DFT results

| compound | space group | case | theory | remark | calculated band gap Eg [eV] | experimental value |
|---|---|---|---|---|---|---|
| Pb3Sn2SeTe4 | I4mm | - | HSE06 | - | 0.3 | - |
| ZrSnSi2SO7 | Cm | - | HSE06@PBE | - | 3.1 | - |
| trisilicon tetranitride | - | (0001) surface slab, ca. 7 Å thick, outermost nitrogen exchanged for antimony | HSE06@PBE | - | 2.2 | - |
| SrBiS2F | P4/nmm | isolated sheet, 1 monolayer | HSE06@PBE | - | 1.3 | bulk SrBiS2F (tetragonal layered, P4/nmm): band gap 1.07 eV (powder, optical absorption) |
| periclase (magnesium monoxide) | - | (110) facet, 7.5-Å-thick slab | HSE06 | - | 3.3 | bulk MgO (Fm-3m): band gap 7.8 eV (direct) |
| Mn3Ir | P63/mmc | (10-10) facet, 8.8-Å-thick slab | revPBE | doubtful | 0.0 | bulk Mn3Ir (L12 (AuCu3 type), Pm-3m): band gap 0 eV (metallic, no gap) |
| nickel disilicide | Fm-3m | (110) facet, 3.8-Å-thick slab | r2SCAN | - | 0.0 | - |
| LiMgAg2 | P4/mmm | - | r2SCAN | - | 0.0 | - |
| rock-salt lead monoselenide | Fm-3m | (001) facet, 12.5-Å-thick slab | HSE06 | - | 1.6 | bulk PbSe (Fm-3m): band gap 0.27 eV (powder, diffuse reflectance) |
| WMoS2Se2 | Pm | isolated sheet, 1 monolayer | GLLB-SC | - | 2.2 | WMoS2Se2 (alloy, P63/mmc): optical gap 1.74 eV (nanostructure, UV-Vis absorbance) |
| tetragonal TlInTe2 | I4/mcm | - | PBEsol | doubtful: the gap is so narrow that the bands may be crossed or inverted | 0.1 | band gap 0.86 eV (indirect) |
| Nb2GeSe | Imm2 | (100) facet, 3.4-Å-thick slab | PW91 | - | 0.0 | - |